First-principles data

Task: estimate the r²SCAN result for MoAs (molybdenum monoarsenide) (P6_3/mmc).
Answer: calculated density 8.776 g/cm^3, average nearest-neighbour interatomic distance 2.548 Å, lattice constant a 3.349 Å, lattice parameter c 13.31 Å and As-site bond length averaged over the 6 nearest neighbours 2.551 Å

Q: What does r²SCAN give for Ti3GeO8 (Pmmm)?
A: The calculated density is 4.692 g/cm^3, the average nearest-neighbour interatomic distance is 1.927 Å, the lattice constant a is 2.924 Å, the b is 6.444 Å, the lattice parameter c is 6.464 Å and the average bond length from Ti to its 6 closest atoms is 1.951 Å.

Task: estimate the r²SCAN result for SnPb3Cl8 (Cm).
Answer: calculated density 4.757 g/cm^3, average nearest-neighbour interatomic distance 2.805 Å, lattice constant a 11.17 Å, b 8.887 Å, lattice parameter c 7.829 Å and lattice angle β of the conventional cell 113.1 degrees

Q: What does r²SCAN give for La8AgAuAl2 (I4/mmm)?
A: The calculated density is 6.772 g/cm^3, the average nearest-neighbour interatomic distance is 3.250 Å, the lattice constant a is 5.513 Å, the lattice parameter c is 23.71 Å, the average bond length from Ag to its 8 closest atoms is 3.270 Å and the average bond length from Au to its 8 closest atoms is 3.270 Å.

Task: estimate the r²SCAN result for ordered Hg0.25Cd0.25Zn0.5Se (Pmm2).
Answer: calculated density 6.112 g/cm^3, average nearest-neighbour interatomic distance 2.537 Å, lattice constant a 4.151 Å, b 4.155 Å, lattice parameter c 11.96 Å and Hg-site bond length averaged over the 4 nearest neighbours 2.659 Å

Task: estimate the GGA-PBEsol result for NaTlFe2O4 (C2).
Answer: calculated density 4.775 g/cm^3, average nearest-neighbour interatomic distance 1.998 Å, lattice constant a 7.814 Å, lattice parameter c 4.726 Å, lattice angle β of the conventional cell 122.4 degrees and O-site bond length averaged over the 2 nearest neighbours 1.861 Å

Q: What does GGA-PBEsol give for LaAlSi (I4_1md)?
A: The calculated density is 4.834 g/cm^3, the average nearest-neighbour interatomic distance is 2.702 Å, the lattice constant a is 4.270 Å, the lattice parameter c is 14.61 Å and the Si-site bond length averaged over the 3 nearest neighbours is 2.451 Å.
Measurements on it find a = 4.308, c = 14.662 Å (body-centered tetragonal, LaPtGe-type, powder x-ray diffraction).

Task: estimate the r²SCAN result for MgGa2SiSb4 (I-42m).
Answer: calculated density 4.765 g/cm^3, average nearest-neighbour interatomic distance 2.636 Å, lattice constant a 6.239 Å, lattice parameter c 12.15 Å and Sb-site bond length averaged over the 4 nearest neighbours 2.680 Å

Q: What does r²SCAN give for Zn2Sn (Fm-3m)?
A: The calculated density is 6.457 g/cm^3, the average nearest-neighbour interatomic distance is 2.752 Å, the lattice constant a is 6.355 Å and the Sn-site bond length averaged over the 8 nearest neighbours is 2.752 Å.

Task: estimate the HSE result for ordered Zn0.75Hg0.25S0.75Se0.25 (Amm2).
Answer: calculated density 5.359 g/cm^3, average nearest-neighbour interatomic distance 2.387 Å, lattice constant a 3.961 Å, b 7.947 Å, lattice parameter c 11.26 Å and average bond length from Zn to its 4 closest atoms 2.399 Å

Q: What does r²SCAN give for Hf3In2Al (P4/mmm)?
A: The calculated density is 10.74 g/cm^3, the average nearest-neighbour interatomic distance is 3.004 Å, the lattice constant a is 3.074 Å, the lattice parameter c is 12.96 Å and the Hf-site bond length averaged over the 12 nearest neighbours is 3.068 Å.

Q: What does GGA-PBEsol give for ZrAuRh (I4mm)?
A: The calculated density is 12.62 g/cm^3, the average nearest-neighbour interatomic distance is 2.776 Å, the lattice constant a is 3.420 Å, the lattice parameter c is 8.802 Å and the Rh-site bond length averaged over the 10 nearest neighbours is 2.844 Å.

Q: What does r²SCAN give for Cd3HgZn3Se7 (R3m)?
A: The calculated density is 5.817 g/cm^3, the average nearest-neighbour interatomic distance is 2.535 Å, the lattice constant a is 4.186 Å, the lattice parameter c is 72.63 Å and the Se-site bond length averaged over the 4 nearest neighbours is 2.576 Å.

Task: estimate the r²SCAN result for BaCaW2O8 (I-4).
Answer: calculated density 6.230 g/cm^3, average nearest-neighbour interatomic distance 1.921 Å, lattice constant a 5.469 Å, lattice parameter c 12.00 Å, average bond length from Ca to its 8 closest atoms 2.556 Å and average bond length from Ba to its 8 closest atoms 2.688 Å

Q: What does r²SCAN give for HfRhBi (F-43m)?
A: The calculated density is 12.58 g/cm^3, the average nearest-neighbour interatomic distance is 2.760 Å, the lattice constant a is 6.374 Å and the Rh-site bond length averaged over the 8 nearest neighbours is 2.760 Å.

Task: estimate the r²SCAN result for Y2Ag3AuIn2 (P-4m2).
Answer: calculated density 9.182 g/cm^3, average nearest-neighbour interatomic distance 2.990 Å, lattice constant a 4.921 Å, lattice parameter c 6.931 Å, average bond length from Ag to its 8 closest atoms 3.011 Å and average bond length from Au to its 8 closest atoms 3.006 Å

Task: estimate the r²SCAN result for AuIn3P2Te2 (P-4m2).
Answer: calculated density 6.059 g/cm^3, average nearest-neighbour interatomic distance 2.637 Å, lattice constant a 4.336 Å, lattice parameter c 12.52 Å and Au-site bond length averaged over the 4 nearest neighbours 2.717 Å

Task: estimate the r²SCAN result for ordered Mg0.4Zn0.6Se0.6Te0.2S0.2 (Cm).
Answer: calculated density 4.340 g/cm^3, average nearest-neighbour interatomic distance 2.457 Å, lattice constant a 13.74 Å, b 4.096 Å, lattice parameter c 10.11 Å and lattice angle β of the conventional cell 120.4 degrees

Task: estimate the HSE result for Pb2CdSSe2 (I4mm).
Answer: calculated density 7.462 g/cm^3, average nearest-neighbour interatomic distance 2.781 Å, lattice constant a 4.247 Å, lattice parameter c 17.69 Å and Cd-site bond length averaged over the 6 nearest neighbours 2.904 Å

Task: estimate the r²SCAN result for Pb2ZnS3 (Immm).
Answer: calculated density 6.886 g/cm^3, average nearest-neighbour interatomic distance 2.680 Å, lattice constant a 3.871 Å, b 5.854 Å, lattice parameter c 12.26 Å and Zn-site bond length averaged over the 6 nearest neighbours 2.673 Å

Task: estimate the r²SCAN result for zircon scandium vanadate.
Answer: calculated density 3.748 g/cm^3, average nearest-neighbour interatomic distance 1.778 Å, lattice constant a 6.798 Å, lattice parameter c 6.132 Å and minimum pair distance r_min around V sites 1.707 Å
Experimentally, it has a density of 3600 kg/m³ and a = 6.779, c = 6.132 Å (powder X-ray diffraction).

Q: What does r²SCAN give for Ba2GaO3Br (P4/nmm)?
A: The calculated density is 5.895 g/cm^3, the average nearest-neighbour interatomic distance is 2.353 Å, the lattice constant a is 4.028 Å, the lattice parameter c is 16.40 Å and the Ga-site bond length averaged over the 5 nearest neighbours is 2.010 Å.

Task: estimate the r²SCAN result for MgZn3SSe3 (Pmm2).
Answer: calculated density 4.470 g/cm^3, average nearest-neighbour interatomic distance 2.419 Å, lattice constant a 3.999 Å, b 8.040 Å, lattice parameter c 5.653 Å and Mg-site bond length averaged over the 4 nearest neighbours 2.539 Å

Q: What does r²SCAN give for PtAl4Ga (P4/mmm)?
A: The calculated density is 5.847 g/cm^3, the average nearest-neighbour interatomic distance is 2.550 Å, the lattice constant a is 4.194 Å, the lattice parameter c is 6.018 Å and the Ga-site bond length averaged over the 8 nearest neighbours is 2.629 Å.